Mg2O8Sb2Sr (space group R-3) (same cell size and shape as SrMg2P2O8) was studied in DFT-PBEsol (remark: without LO-TO splitting), where its highest Γ-point phonon frequency equals 835 cm^-1.
Within MACE-MPA-0 (machine-learned potential), Fe3N (space group P6322) (remark: without LO-TO splitting) is found to have a highest Γ-point phonon frequency of 488 cm^-1.
Within DFT (LDA), InGaMo2O8 (space group P-3m1) is found to have an effective mass of electrons of 2.20 m_e.
Within DFT-PBEsol, TiMoPt6 (space group P4/mmm) (remark: without LO-TO splitting) is found to have a highest Γ-point phonon frequency of 241 cm^-1.
BaGe2PdSi (space group I4mm) was studied in DFT (LDA), where its cell volume per atom equals 20 Å3/atom.
As measured, unstrained ZnS (P63mc) has a volume of 19.81 Å³/atom (diffraction). hexagonal zinc(II) sulfide (ε_[11-20] = +2.4%, uniaxial) was studied in DFT-PBEsol, where its cell volume per atom equals 19 Å3/atom.
Within hybrid DFT (HSE06), MAX-phase CGaMo2 (ε_[1-100] = +2%, uniaxial) is found to have a density of states within about 0.2 eV of the Fermi energy of 0.445 states/eV per atom, a ΔE vs. the undeformed cell of 3.221 meV/atom and a uniaxial tensile stress (negative in compression) of 3.944 GPa.
Within hybrid DFT (HSE06), AlFe4Si2V (space group R-3m) ((10-10)-plane biaxial strain: -2.25%, cell clamped out of plane) is found to have a lowest zone-center optical phonon frequency (negative if imaginary) of 238.3 cm^-1.